Simulation summary

crystal, space group, case, method, remark, result, experimental value
Ge3 Si1, P6̄m2, "[11̄00] axis strained by +2%, remaining dimensions unchanged", MACE-MPA-0 (machine-learned potential), -, lowest Γ-point phonon frequency excluding acoustic modes (imaginary reported as negative) 59.98 cm^-1, -
In2AsSb, P-4m2, -, DFT (PBEsol), -, lowest Γ-point phonon frequency excluding acoustic modes (imaginary reported as negative) 41.05 cm^-1, -
B1 lithium hydride, -, (001) plane strained biaxially by +2%, DFT (PBEsol), -, lowest Γ-point phonon frequency excluding acoustic modes (imaginary reported as negative) 542.1 cm^-1; average electronic part of the relative permittivity 4.624; long-wavelength index of refraction (isotropic average) 2.150; extraordinary minus ordinary refractive index -0.050, "unstrained LiH (Fm-3m): electronic permittivity = 3.6 (table mostly at 300 K), refractive index = 1.9847 (at 589.2 nm, 298 K, prism refraction)"
Cd1 Mg1 O3 Zn1, P3m1, uniaxial strain ∥ [0001]: +3%, DFT (PBE), -, lowest Γ-point phonon frequency excluding acoustic modes (imaginary reported as negative) 62.10 cm^-1, -
Cr1 S2 Se2 W1, P3m1, (0001) plane strained biaxially by -3%, PET-MAD-S 1.6+D3(BJ) (machine-learned potential), -, lowest Γ-point phonon frequency excluding acoustic modes (imaginary reported as negative) 21.10 cm^-1, -
3R-MoSSe, -, uniaxial strain ∥ [112̄0]: +1%, SevenNet-l3i5+D3(BJ) (machine-learned potential), -, lowest Γ-point phonon frequency excluding acoustic modes (imaginary reported as negative) 171.5 cm^-1, -
Li4 O1 S1, P4̄3m, -, DFT (r2SCAN), doubtful, lowest Γ-point phonon frequency excluding acoustic modes (imaginary reported as negative) -210.7 cm^-1, -
2H-silver, -, uniaxial strain ∥ [0001]: +0.5%, PET-OMAD-S (machine-learned potential), -, lowest Γ-point phonon frequency excluding acoustic modes (imaginary reported as negative) 77.25 cm^-1, -
MgZn3O4, P3m1, -, DFT (r2SCAN), -, lowest Γ-point phonon frequency excluding acoustic modes (imaginary reported as negative) 74.04 cm^-1, -
Mo1 O4 W1, P6̄m2, uniaxial strain ∥ [11̄00]: -0.5%, PBE+D3(BJ), -, lowest Γ-point phonon frequency excluding acoustic modes (imaginary reported as negative) 23.98 cm^-1, -
half-Heusler niobium iron antimonide, -, -, DFT (r2SCAN), -, lowest Γ-point phonon frequency excluding acoustic modes (imaginary reported as negative) 209.2 cm^-1, -
antifluorite potassium selenide, -, lattice parameters set to K₂S values, vdW-DF-cx, -, lowest Γ-point phonon frequency excluding acoustic modes (imaginary reported as negative) 140.0 cm^-1, -
Mg2 S1 Te1, P4̄m2, -, PET-OMat-S (machine-learned potential), -, lowest Γ-point phonon frequency excluding acoustic modes (imaginary reported as negative) 88.15 cm^-1, -
TaHfC2, P4/mmm, on the lattice of TaNbC2, DFT (PBEsol), -, lowest Γ-point phonon frequency excluding acoustic modes (imaginary reported as negative) 172.8 cm^-1, -
Al2AsSb, P3m1, -1% biaxial strain in the (0001) plane, DFT (r2SCAN), -, lowest Γ-point phonon frequency excluding acoustic modes (imaginary reported as negative) 36.85 cm^-1, -
lithium indium oxide, R3̄m, uniaxial strain ∥ [0001]: -0.75%, PBE+D3(BJ), -, lowest Γ-point phonon frequency excluding acoustic modes (imaginary reported as negative) 138.1 cm^-1, -
manganese(II) bromide, P3̄m1, lattice parameters set to CoBr₂ values, vdW-DF2, -, lowest Γ-point phonon frequency excluding acoustic modes (imaginary reported as negative) 88.06 cm^-1, -
Pd4Cu5Sn3, P3m1, -, PET-OMat-S (machine-learned potential), -, lowest Γ-point phonon frequency excluding acoustic modes (imaginary reported as negative) 18.66 cm^-1, -
Br1 Cl4 Na5, I4/mmm, -, DFT (PBEsol), -, lowest Γ-point phonon frequency excluding acoustic modes (imaginary reported as negative) 42.52 cm^-1; average electronic part of the relative permittivity 2.639, -
C2 Ge1 O6, C222, -, MACE-MPA-0 (machine-learned potential), -, lowest Γ-point phonon frequency excluding acoustic modes (imaginary reported as negative) -340.4 cm^-1, -
Ge3 Sb4, P31c, -, DFT (r2SCAN), -, lowest Γ-point phonon frequency excluding acoustic modes (imaginary reported as negative) 25.39 cm^-1, -
cadmium metastannate, C2/m, -, MACE-MPA-0 (machine-learned potential), -, lowest Γ-point phonon frequency excluding acoustic modes (imaginary reported as negative) -76.62 cm^-1, -
Ca1 O24 Pb7 Zr8, Pm3̄m, -, MACE-MPA-0 (machine-learned potential), -, lowest Γ-point phonon frequency excluding acoustic modes (imaginary reported as negative) -188.2 cm^-1, -
rutile SnO2, P42/mnm, +2.4% shear strain between [001] and [100], rigid-ion Morse (force field), -, lowest Γ-point phonon frequency excluding acoustic modes (imaginary reported as negative) 171.0 cm^-1, -
Ba1 Mg2 P2, P3̄m1, -, DFT (PBE), -, lowest Γ-point phonon frequency excluding acoustic modes (imaginary reported as negative) 100.2 cm^-1; average electronic part of the relative permittivity 8.388, -
Ge2 Pb1 Si1, P3m1, -, PET-OMAD-S (machine-learned potential), -, lowest Γ-point phonon frequency excluding acoustic modes (imaginary reported as negative) 20.70 cm^-1, -
NaAuTe, P63/mmc, +0.5% uniaxial strain along [0001], MACE-MPA-0 (machine-learned potential), -, lowest Γ-point phonon frequency excluding acoustic modes (imaginary reported as negative) 13.85 cm^-1, -
TiSnS4, I-4, -, DFT (PBEsol), -, lowest Γ-point phonon frequency excluding acoustic modes (imaginary reported as negative) 72.89 cm^-1, -
Hf1 O6 Pb2 Ti1, Pmm2, -, SevenNet-l3i5 (machine-learned potential), -, lowest Γ-point phonon frequency excluding acoustic modes (imaginary reported as negative) -70.60 cm^-1, -
Ba1 Bi1 Ca1, I4/mmm, -, DFT (PBE), -, lowest Γ-point phonon frequency excluding acoustic modes (imaginary reported as negative) 20.05 cm^-1, -
Mo2 Nb1, P3̄m1, -, DFT (PBEsol), -, lowest Γ-point phonon frequency excluding acoustic modes (imaginary reported as negative) 203.6 cm^-1, -
Pd1 S4 Zr1, P2/m, -, rVV10, -, lowest Γ-point phonon frequency excluding acoustic modes (imaginary reported as negative) -81.20 cm^-1, -